Calculated properties

formula & symmetry & case & method & remark & result & observed \\
\hline
CuZn3Ga & Cmcm & (010) surface, 23.0 Å film & DFT-r2SCAN & - & electronic DOS in a window of about ±0.2 eV centered on the Fermi energy 0.261 states/eV per atom & - \\
Sc₆Ru₅Ge(001) surface & Immm & 20.2 Å thick film & optB88-vdW & doubtful: it includes the strain energy of another functional's geometry & surface energy per unit area 2.27 J m⁻² & - \\
LaRhP & P63/mmc & (11-20) surface, 4.1 Å film & DFT-r2SCAN & - & average distance from each atom to its closest neighbor 2.485 Å; slab thickness between the outermost nuclei 2.116 Å; minimum distance between any two atoms 2.264 Å & - \\
Pb5Cd2Se2Te5 & Cm & Sb substituting for Te (site 4 of 5), 1 in 15 & DFT (LDA) & doubtful & cell spin magnetic moment 0.018 μB; largest atomic spin magnetic moment 0.002 μB & - \\
cubic Rb3Bi & Fm-3m & (110) surface, 15.8 Å film & MS-PBEl & - & electron affinity 2.19 eV & - \\
BaNd₂CoO₅ & Immm & - & PBEsol+U & - & calculated bandgap 0.00 eV & - \\
PbSbO₂I(100) surface & Cmcm & 5.7 Å thick film & DFT-PBEsol & - & calculated bandgap 1.53 eV & bulk PbSbO2I (alloy, I4/mmm): band gap = 2.48 eV (UV/Vis diffuse reflectance) \\
BaRuV₂O₈(10-10) surface & P-3m1 & 14.3 Å thick film & DFT-PBEsol & - & electronic DOS in a window of about ±0.2 eV centered on the Fermi energy 0.376 states/eV per atom; near-EF spin polarization 9.31 %; largest atomic spin magnetic moment 1.092 μB & - \\
Cs₂RbMnO₄ & Imm2 & - & DFT-PBEsol & - & lowest zone-centre optic mode frequency (negative when imaginary) 46.73 1/cm & - \\
TaNi₃Al₂ & P4/mmm & - & DFT-r2SCAN & - & cell parameter a 2.832 Å; unit-cell parameter c 9.332 Å; ρ 9.121 g/cc; average distance from each atom to its closest neighbor 2.490 Å; Ni–neighbour distance averaged over the 8 closest atoms 2.540 Å & - \\
Rh₂B(001) surface & Pnnm & 7.9 Å thick film & HISS+SOC & - & electron work function 5.06 eV & - \\
BaNiGe & Pnma & - & DFT-PBEsol & - & electronic DOS in a window of about ±0.4 eV centered on the Fermi energy 0.600 states/eV per atom & - \\
trilithium tantalate(010) surface & C2/m & 7.6 Å thick film & r2SCAN+D3(BJ)-ATM & - & ionisation energy 7.04 eV & - \\
ordered NiGa₀.₈Al₀.₂(110) surface & P4/mmm & 6.1 Å thick film & DFT-r2SCAN & - & average distance from each atom to its closest neighbor 2.441 Å; slab thickness between the outermost nuclei 4.478 Å; minimum distance between any two atoms 2.380 Å & - \\
tetragonal PbTiO3 & P4mm & As substituting for O (1-fold site), 1 in 18 & DFT-HSE06 & - & calculated largest Eg near the Fermi energy 1.494 eV; calculated energy of the lowest unoccupied state relative to the highest occupied state 0.000 eV; cell spin magnetic moment 1 μB; largest atomic spin magnetic moment 0.330 μB & - \\
manganese(IV) oxide & - & (001)-oriented film, thickness of about 10 Å, with substitution of the outermost O by Se & BEEF-vdW & - & electron work function 5.58 eV & - \\
TaMnPt₂ & P4/mmm & Hf_Ta, 1 out of 8 & optB86b-vdW & doubtful: the average over energy may be far from the value at the Fermi level itself, and can even change the other way & electronic DOS in a window of about ±0.4 eV centered on the Fermi energy 0.487 states/eV per atom; near-EF spin polarization -52.78 % & - \\
scandium polonide & P6₃/mmc & - & DFT (LDA) & - & electronic DOS in a window of about ±0.2 eV centered on the Fermi energy 0.922 states/eV per atom & - \\
ScIn4GaN6 & Cm & - & r2SCAN+rVV10 & - & calculated largest Eg near the Fermi energy 0.887 eV; calculated energy of the lowest unoccupied state relative to the highest occupied state 0.887 eV & - \\
CaIn6Sn & P4/mmm & neutral In vacancy (site 2 of 2), 32-atom cell & DFT-PBEsol & - & electronic DOS in a window of about ±0.4 eV centered on the Fermi energy 0.452 states/eV per atom & - \\
Na2Al2SSe3 & C2 & - & DFT-PBEsol & - & cell parameter a 11.18 Å; unit-cell parameter b 6.591 Å; unit-cell parameter c 6.515 Å & - \\
Ta10CoIr & C2/m & - & DFT-r2SCAN & - & formation energy per atom -0.15 eV atom⁻¹ & - \\
orthorhombic strontium zirconium trioxide & Pnma & Bi_Zr, 1 out of 8 & DFT-PBEsol & doubtful & cell spin magnetic moment 0.109 μB; largest atomic spin magnetic moment 0.017 μB & - \\
Ti₃TaRu₂(110) surface & P4/mmm & 6.5 Å thick film & DFT-r2SCAN & - & average distance from each atom to its closest neighbor 2.591 Å; slab thickness between the outermost nuclei 4.451 Å; minimum distance between any two atoms 2.476 Å & - \\